Simulation summary

Q: What does HSE06 give for HgZn3SSe3 (Cm)?
A: The calculated band-gap energy is 1.59 eV.

Q: What does r²SCAN give for CuHg2GaS4 (Aem2)?
A: The ΔE vs. I-4 order is 8.018 meV per atom.

Task: estimate the DD-r2SCANH result for AlAu3O6 (C2/m) (under uniaxial strain of -0.5% in the [010] direction).
Answer: calculated direct gap E_g,dir 2.680 eV

Experimentally, unstrained LiNbO3 (R3c) has an optical gap of 3.8 eV (optical absorption).
Q: What does GW (G₀W₀@HSE06) give for ilmenite LN (under uniaxial strain of +1.5% in the [1-100] direction)?
A: The calculated band-gap energy is 6.35 eV.

Measurements on Y3GaO6 (Cmc21) find a band gap of 5.49 eV (powder, UV-visible absorption).
Task: estimate the LMBJ result for Y3GaO6 (Cmc21).
Answer: calculated direct gap E_g,dir 6.265 eV

Q: What does PBEsol give for HfPdNiAl (F-43m)?
A: The lowest ω_opt(Γ) (< 0 if imaginary) is 92.28 1/cm.

Task: estimate the MACE-MPA-0 (machine-learned potential) result for ZrTa3C4 (C2/m).
Answer: atomic volume 11.6 Å³ per atom

Q: What does HSE06 give for BaSrRhH5 (Imm2)?
A: The unit-cell parameter a is 5.379 angstrom, the b-axis lattice constant is 5.602 angstrom, the unit cell dimension c is 7.953 angstrom, the volumetric mass density is 4.614 g/cm³, the mean nearest-neighbour distance is 1.957 angstrom and the shortest Rh nearest-neighbour distance is 1.678 angstrom.